Task: estimate the HSE06 result for H8Si12C4O23F2 [P1].
Answer: calculated band gap 6.10 eV

Task: estimate the HSE06 result for Ba2AgAsSe [P6_3/mmc].
Answer: calculated band gap 1.11 eV

Q: What does HSE06 give for TmCu3I3Br3 [P-31m] (remark: 4f levels left out)?
A: The calculated band gap is 2.83 eV.

Q: What does HSE06 give for Na2Sr4(O2)5 [C2/m]?
A: The calculated band gap is 3.30 eV.

Task: estimate the HSE06 result for GdZr7O15F [P1].
Answer: calculated band gap 5.41 eV

Task: estimate the HSEsol result for Lu15W8MoO48 [P1].
Answer: calculated band gap 1.93 eV

Task: estimate the HSE06 result for NaSc(CO3)2 [R-3].
Answer: calculated band gap 5.97 eV

Q: What does DD-r2SCANH with spin-orbit coupling give for WSi2P4 [R3m]?
A: The calculated band gap is 0.81 eV.

Q: What does DD-r2SCANH give for Ca3(PO4)2 [R-3]?
A: The calculated band gap is 9.50 eV.

Task: estimate the r2SCAN result for NaZnInSeS2 [R3m].
Answer: calculated band gap 1.91 eV

Task: estimate the G0W0 with spin-orbit coupling result for Pb3SiO5 [P2_1].
Answer: calculated band gap 3.58 eV

Task: estimate the r2SCAN result for Cu6Zn7Al4Se16 [P1].
Answer: calculated band gap 1.00 eV

Q: What does HSEsol give for AgPb2Nb3O10 [Cm]?
A: The calculated band gap is 1.12 eV.

Q: What does HSE06 give for SnGe2O6 [P4_2/mnm]?
A: The calculated band gap is 3.21 eV.

Q: What does r2SCAN+rVV10 give for Ti14SnV8CH3Se42 [R3]?
A: The calculated band gap is 0.00 eV.

When GeAs (monoclinic layered, C2/m) is measured, the band gap is 0.8 eV (single crystal, 77 K, scanning tunnelling spectroscopy).
Q: What does r2SCAN give for GeAs [P6_3/mmc]?
A: The calculated band gap is 0.28 eV.

Task: estimate the revTPSS result for BiCuS [Pnma].
Answer: calculated band gap 0.00 eV

Task: estimate the HSE06 result for LiGdAg7Hg16Ga7S32 [P-42m].
Answer: calculated band gap 1.27 eV

Task: estimate the PBEsol result for NaHf3N4 [R-3m].
Answer: calculated band gap 0.00 eV

Q: What does HSE06 give for La2SnO2S3 [Pnma]?
A: The calculated band gap is 2.81 eV.

Q: What does HSE06 give for Ra2MgH2S2 [Pnma]?
A: The calculated band gap is 3.69 eV.

Task: estimate the HSE06 result for HgW7Si14N28 [P-6].
Answer: calculated band gap 2.68 eV

Task: estimate the HSE06 result for SrZn3O4 [Cmc2_1].
Answer: calculated band gap 3.03 eV

Task: estimate the r2SCAN result for Ta2VIr2PtAl2Sb [I-4m2].
Answer: calculated band gap 0.17 eV